tetragonal perovskite CsAgF3: calculated and measured properties

### Volume
| source | value | notes |
|---|---|---|
| LDA | 16.2 Å³/atom | calculated |
| SCAN | 17.3 Å³/atom | calculated |
| PET-MAD-S 1.6 (machine-learned potential) | 17.36 Å³/atom | calculated |
| MACE-MPA-0 (machine-learned potential) | 18.58 Å³/atom | calculated |
| SevenNet-0 (machine-learned potential) | 19.03 Å³/atom | calculated |
| GGA-PBE | 18.95 Å³/atom | calculated |
| r²SCAN | 17.49 Å³/atom | calculated |
| HSE06 | 18.84 Å³/atom | calculated |
| experiment | 17.94 Å³/atom | diffraction |

### Lattice constant a
| source | value | notes |
|---|---|---|
| GGA-PBE | 6.544 Å | calculated |
| experiment | 6.489 Å | powder, X-ray diffraction |

### Lattice constant c
| source | value | notes |
|---|---|---|
| GGA-PBE | 8.748 Å | calculated |
| experiment | 8.52 Å | diffraction |